Calculated properties

Task: estimate the DFT (r2SCAN) result for monoclinic Mg8Sn2Bi (C2/m, No. 12).
Answer: mean Bader charge (Mg) 1.09 e, mean Bader charge (Sn) -3.14 e and mean Bader charge (Bi) -2.43 e

Q: What does r²SCAN+rVV10 shifted to the HSE06 gap give for FrMnAs (P4/nmm)?
A: The refractive index at 589 nm (across c) is 3.95 and the refractive index at 589 nm (along c) is 3.71.

Task: estimate the DFT (r2SCAN) result for La5IrAu2N (Cmc21).
Answer: field gradient Vzz (N) 1.50 ×10²¹ V/m², field gradient's asymmetry (N) 0.53, quadrupole coupling size (N) 0.740 MHz and highest NQR line (N) 0.652 MHz

Task: estimate the DFT (r2SCAN) result for tetragonal Y2FeAgC (P4/mmm, No. 123).
Answer: mean Bader charge (Y) 1.69 e, mean Bader charge (Fe) -0.04 e, mean Bader charge (Ag) -1.47 e and mean Bader charge (C) -1.88 e

Task: estimate the DFT (r2SCAN) result for Zr3Co (Pnma).
Answer: volume 20.1 Å³ per atom
Measurements on Zr3Co (Cmcm) find a volume of 19.83 Å³/atom (diffraction).

Task: estimate the r²SCAN+rVV10 result for monoclinic PbSiSe3 (C2/m, No. 12).
Answer: mean electron mass 0.41 electron masses

Task: estimate the r²SCAN+rVV10 result for triclinic C12H21NO (P-1, No. 2).
Answer: quadrupole coupling size (N) 3.58 MHz and highest NQR line (N) 2.72 MHz

Q: What does r²SCAN+rVV10 give for BaZnOTe (P63mc)?
A: The mean electron mass is 0.20 electron masses.

Q: What does DFT (r2SCAN) give for monoclinic Ba2Ru2Ge2C (C2/m, No. 12)?
A: The volume is 23.0 Å³ per atom.

Q: What does DFT (r2SCAN) give for MgPdZn3 (P21/m)?
A: The energy of formation is -0.31 eV per atom.

Q: What does r²SCAN+rVV10 give for tetragonal Y5SnBi4 (I4/m, No. 87)?
A: The absorption of a small sphere in water (400 to 700 nm) is 13 μm²/μm³ and the absorption of a small sphere in water (700 to 1350 nm) is 8.5 μm²/μm³.

Task: estimate the DFT (r2SCAN) result for monoclinic Mg8Ni2Pd (C2/m, No. 12).
Answer: interband ε2 (3 eV) 8.7 and interband ε2 (5 eV) 3.1